DFT results

Formula; Symmetry; System; Method; Remark; Result; experiment
scheelite ZrGeO4; -; substitutional Sn on the Ge site, 1 of 4 replaced; HSE06; -; "calculated largest energy gap near the Fermi level 5.742 eV; calculated gap between the highest occupied and lowest unoccupied levels 5.742 eV"; -
SnInBr3; R3c, no. 161; -; LDA; -; "calculated largest energy gap near the Fermi level 1.488 eV; calculated gap between the highest occupied and lowest unoccupied levels 1.488 eV"; -
MoO3; P1; neutral O vacancy (site 3 of 12), 32-atom cell; DD-RSH-CAM; -; "calculated largest energy gap near the Fermi level 2.521 eV; calculated gap between the highest occupied and lowest unoccupied levels 1.160 eV"; undoped MoO3 (Pnma): band gap = 2.9 eV (crystalline)
In4GaAs5; Cm; -; HSE06; -; "calculated largest energy gap near the Fermi level 0.469 eV; calculated gap between the highest occupied and lowest unoccupied levels 0.469 eV"; In0.8Ga0.2As (alloy, zinc blende, F-43m): band gap = 0.51 eV (film, 300 K, photoluminescence)
Zn3Hg3CdTe7; R3m, no. 160; -; r2SCAN+D3(BJ); -; "calculated largest energy gap near the Fermi level 0.376 eV; calculated gap between the highest occupied and lowest unoccupied levels 0.376 eV"; -
AlScLa2O6; P21/c, no. 14; substitutional Ca on the Sc site, 1 of 4 replaced; HISS; -; "calculated largest energy gap near the Fermi level 6.393 eV; calculated gap between the highest occupied and lowest unoccupied levels 0.056 eV; maximum local spin moment 0.234 μB"; -
Ge5Si; P21, no. 4; substitutional In on the Si site, 1 of 4 replaced; rev-vdW-DF2; -; "calculated largest energy gap near the Fermi level 0.224 eV; calculated gap between the highest occupied and lowest unoccupied levels 0.000 eV"; -
Zn5MgS3Se3; Pm, no. 6; -; r2SCAN+D3(BJ)-ATM; -; "calculated largest energy gap near the Fermi level 2.335 eV; calculated gap between the highest occupied and lowest unoccupied levels 2.335 eV"; -
RhInNa2O4; P2/m, no. 10; substitutional Mg on the Na site (site 1 of 2), 1 of 8 replaced; HSE06; -; "calculated largest energy gap near the Fermi level 2.828 eV; calculated gap between the highest occupied and lowest unoccupied levels 2.828 eV; cell spin magnetic moment 1 μB; maximum local spin moment 0.737 μB"; -
ordered MoS0.5SeTe0.5; Pmn21, no. 31; -; r2SCAN+rVV10+SOC; -; "calculated largest energy gap near the Fermi level 0.521 eV; calculated gap between the highest occupied and lowest unoccupied levels 0.521 eV"; -
Li6NCl3; P-3m1; S substituting for Cl (site 1 of 2), 1 in 12; PBEsol; doubtful: the moment doesn't fit the electron count, so bands are partly filled on this k-mesh; "calculated largest energy gap near the Fermi level 2.608 eV; calculated gap between the highest occupied and lowest unoccupied levels 0.000 eV"; -
InCuMg2S4; I-42m, no. 121; -; r2SCAN+rVV10; -; "calculated largest energy gap near the Fermi level 1.511 eV; calculated gap between the highest occupied and lowest unoccupied levels 1.511 eV"; -
anatase (TiO2); -; substitutional La on the Ti site, 1 of 10 replaced; HSE06; -; "calculated largest energy gap near the Fermi level 2.532 eV; calculated gap between the highest occupied and lowest unoccupied levels 0.456 eV; cell spin magnetic moment 1 μB; maximum local spin moment 0.237 μB"; undoped TiO2 (anatase, I41/amd): band gap = 3.2 eV
Ba2GeP2; P21/c, no. 14; substitutional Al on the Ge site, 1 of 8 replaced; HSE06; -; "calculated largest energy gap near the Fermi level 0.561 eV; calculated gap between the highest occupied and lowest unoccupied levels 0.561 eV; cell spin magnetic moment 1 μB; maximum local spin moment 0.094 μB"; -
wolframite-type MgWO4; P2/c; Er substituting for W, 1 in 4; HSE06; doubtful; calculated largest energy gap near the Fermi level 2.733 eV; undoped MgWO4 (P2/c): band gap = 4.95 eV (77 K, excitation threshold of thermally stimulated luminescence)
Al2MgO4; I41/amd, no. 141; substitutional Ag on the Al site, 1 of 8 replaced; r2SCAN; -; "calculated largest energy gap near the Fermi level 2.781 eV; calculated gap between the highest occupied and lowest unoccupied levels 0.226 eV"; -
MgHgTe2; P-4m2; -; DSH; -; "calculated largest energy gap near the Fermi level 1.656 eV; calculated gap between the highest occupied and lowest unoccupied levels 1.656 eV"; -
zincblende BeS; -; -; DSH; -; "calculated largest energy gap near the Fermi level 4.636 eV; calculated gap between the highest occupied and lowest unoccupied levels 4.636 eV"; band gap = 5.5 eV
Pt3TiS8; P-3m1, no. 164; neutral vacancy on the Ti sublattice, calculated in a cell of 48 atoms; HSE06+D3(BJ); -; "calculated largest energy gap near the Fermi level 1.084 eV; calculated gap between the highest occupied and lowest unoccupied levels 0.000 eV"; -
KGdS2; R-3m; N substituting for S, 7.14% N; HSE06; -; "calculated largest energy gap near the Fermi level 2.511 eV; calculated gap between the highest occupied and lowest unoccupied levels 0.286 eV; cell spin magnetic moment 48 μB; maximum local spin moment 6.865 μB"; KGdS2 (R-3m): band gap = 3.76 eV (doped, band edge in photoluminescence excitation)
Sr2CdAsSb; Cmc21; Si substituting for Sb, 1 in 6; LAK; -; "calculated largest energy gap near the Fermi level 0.833 eV; calculated gap between the highest occupied and lowest unoccupied levels 0.000 eV"; -
ordered Hg0.5Zn0.5S0.5Te0.5; P-4m2, no. 115; -; mBJ; -; "calculated largest energy gap near the Fermi level 0.854 eV; calculated gap between the highest occupied and lowest unoccupied levels 0.854 eV"; -
InHg2RbTe4; I222, no. 23; neutral interstitial Rb, calculated in a cell of 32 atoms; HSE06; -; "calculated largest energy gap near the Fermi level 1.780 eV; calculated gap between the highest occupied and lowest unoccupied levels 0.000 eV"; -
ZnYCsTe3; Cmcm, no. 63; substitutional Ni on the Zn site, 1 of 6 replaced; PBEsol; doubtful: the moment doesn't fit the electron count, so bands are partly filled on this k-mesh; "calculated largest energy gap near the Fermi level 0.895 eV; calculated gap between the highest occupied and lowest unoccupied levels 0.000 eV"; -
HfSi2C3; Imm2, no. 44; substitutional Lu on the Hf site, 1 of 9 replaced; DD-r2SCANH; -; "calculated largest energy gap near the Fermi level 0.463 eV; calculated gap between the highest occupied and lowest unoccupied levels 0.460 eV; cell spin magnetic moment 1 μB; maximum local spin moment 0.212 μB"; -
perovskite SnSrO3; Pnma, no. 62; substitutional Mg on the Sr site, 1 of 8 replaced; r2SCAN+D3(BJ)-ATM; -; "calculated largest energy gap near the Fermi level 2.711 eV; calculated gap between the highest occupied and lowest unoccupied levels 2.711 eV"; undoped SnSrO3 (Pnma): band gap = 4.0 eV (approximate value)
SiO2; P1, no. 1; substitutional Nb on the Si site (site 2 of 4), x_Nb = 25%; DD-RSH-CAM; doubtful; calculated largest energy gap near the Fermi level 6.608 eV; undoped SiO2 (amorphous, fused silica): band gap = 9.0 eV (298 K)
AuAgS2; P21/c, no. 14; -; HISS+SOC; -; "calculated largest energy gap near the Fermi level 1.238 eV; calculated gap between the highest occupied and lowest unoccupied levels 1.238 eV"; -
Cd8Se3Te5; Cm; Bi substituting for Te (site 2 of 3), 1 in 10; HSE06; -; "calculated largest energy gap near the Fermi level 0.651 eV; calculated gap between the highest occupied and lowest unoccupied levels 0.000 eV"; -
WAlO4; C2/m; Bi substituting for Al, 1 in 8; HSE12s; -; "calculated largest energy gap near the Fermi level 1.665 eV; calculated gap between the highest occupied and lowest unoccupied levels 1.665 eV"; -
Ga4PAsSb2; Cm; Te substituting for P (site 1 of 2), 1 in 4; MGGAC; -; "calculated largest energy gap near the Fermi level 1.209 eV; calculated gap between the highest occupied and lowest unoccupied levels 0.000 eV"; -
PtZr2HfSe8; P2/m, no. 10; substitutional As on the Se site (next to 2 Pt and 1 Zr), 1 of 16 replaced; B3PW91; doubtful: a hybrid seldom loses a moment, so this one has probably kept a false state from its start; "calculated largest energy gap near the Fermi level 0.724 eV; calculated gap between the highest occupied and lowest unoccupied levels 0.000 eV; cell spin magnetic moment 0.000 μB; maximum local spin moment 0.000 μB"; -